Computed values

Calculations on C15 HfW2 (Fd-3m) (+2% uniaxial strain along [111]) with PET-OMat-S (machine-learned potential) yield a cell volume per atom of 19 Å^3/atom. As measured, unstrained HfW2 (Fd-3m) has a volume of 18.16 Å³/atom (diffraction).
With DFT (r2SCAN), we obtain for Al₃As₆Ga₂In (Pm) a cell volume per atom of 24 Å^3/atom.
With PET-OMAD-S (machine-learned potential), we obtain for Ca2In (Pnma) (+1% biaxial strain in the (001) plane) a cell volume per atom of 31 Å^3/atom. When unstrained Ca2In (Pnma) is measured, the volume is 32.53 Å³/atom (diffraction).
Calculations on 4H-CSi (under biaxial strain of +4.5% in the (0001) plane) with DFT-PBE yield a cell volume per atom of 11 Å^3/atom. Experimentally, unstrained CSi (R3m) has a volume of 10.33 Å³/atom (diffraction).
With DFT-PBEsol, we obtain for rhombohedral AgBiSe₂ (R3̄m) (under biaxial strain of +2.4% in the (112̄0) plane) a cell volume per atom of 25 Å^3/atom. As measured, unstrained AgBiSe2 (R-3m) has a volume of 24.77 Å³/atom (diffraction).
Calculations on Sr3CaSe4 (Cmmm) (-0.8% biaxial strain in the (001) plane) with DFT-PBE yield a cell volume per atom of 30 Å^3/atom.
Calculations on GeS₈SiSn₂ (Pmmm) with DFT-PBE yield a cell volume per atom of 22 Å^3/atom.
Calculations on Co2Rh (P-3m1) with DFT-PBE yield a cell volume per atom of 12 Å^3/atom.